Mn<sub>4</sub>N in Pm-3m, cubic, +1.5% (110) biaxial strain by DFT-PBEsol (remark: doubtful) → V/N 10 Å3/atom [experiment: unstrained Mn4N (Pm-3m): volume 11.57 Å³/atom (diffraction)]
CrS<sub>4</sub>V<sub>4</sub> in I4/m, tetragonal by DFT-r2SCAN → electronic density of states near the Fermi level (within about 0.2 eV) 0.569 states/eV per atom
C<sub>3</sub>Si<sub>2</sub>Sn<sub>7</sub> in P3m1, trigonal by PET-OMAD-S (machine-learned potential) → V/N 20 Å3/atom
CGd<sub>2</sub>N<sub>2</sub>O<sub>2</sub> in P-3m1, trigonal by OFR2 → maximum spin magnetic moment on a single atom 6.646 μB
AgC<sub>2</sub>Li in P-6m2, hexagonal, -3% (0001) biaxial strain by DFT-PBEsol → calculated minimum direct band gap 1.807 eV
LaYScAlO6 in R3, -0.8% biaxial strain in the (0001) plane by DFT-PBEsol → lowest Γ-point phonon frequency excluding acoustic modes (imaginary reported as negative) 113.7 cm⁻¹, average ε<sub>∞</sub> 4.714, static refractive index n(0) averaged over directions 2.171, birefringence Δn (n<sub>e</sub> − n<sub>o</sub>) -0.090
PbSe<sub>4</sub>Zn<sub>2</sub> in I-4, tetragonal by DFT-r2SCAN → density 5.870 g/cm3, mean nearest-neighbour distance 2.493 Å, unit-cell edge length a 5.707 Å, c-axis length 11.36 Å, average of the 4 shortest interatomic distances from the Pb site 2.658 Å
HfInPd<sub>2</sub> in P4/mmm, tetragonal, +0.8% (001) biaxial strain by DFT-PBEsol → lowest Γ-point phonon frequency excluding acoustic modes (imaginary reported as negative) 86.98 cm⁻¹
In<sub>2</sub>SSnTe<sub>2</sub> in P3m1, trigonal by optPBE-vdW → V/N 30 Å3/atom
InSe<sub>2</sub> in P-3m1, trigonal by DFT-r2SCAN → incompressibility 53 GPa
MnN<sub>2</sub>O<sub>8</sub>Sr<sub>2</sub> in C2/m, monoclinic by DFT-r2SCAN → maximum spin magnetic moment on a single atom 4.486 μB
chalcopyrite BCuSe<sub>2</sub>, P = 3 GPa by DD-RSH-CAM → calculated electronic band gap 2.5 eV